Simulation summary

Task: estimate the r2SCAN, quasi-harmonic to first order result for DyWB4 (Pbam).
Answer: direction-averaged linear expansion coefficient αL(300 K) computed with the r2SCAN functional 5.1 ×10⁻⁶ K⁻¹, average linear thermal expansion coefficient from 300 to 1000 K calculated with r2SCAN 6.6 ×10⁻⁶ K⁻¹, average Grüneisen parameter at 300 K (r2SCAN) 1.34 and r2SCAN thermal pressure coefficient at 300 K 3.47 MPa/K

Q: What does r2SCAN+rVV10 give for AgPO3 (P2_1/c)?
A: The average volume per atom is 12.8 A^3/atom.
In the lab, AgPO3 (P21/c) shows a volume of 13.24 Å³/atom (293 K, diffraction).

Task: estimate the HSE result for Ca3PbS4 (Cmmm).
Answer: magnetic moment per atom 0.00 μB per atom

Q: What does r2SCAN+rVV10 give for Ag6O (P-3m1) (remark: the magnetic order is undecided)?
A: The magnetic moment per atom is 0.05 μB per atom.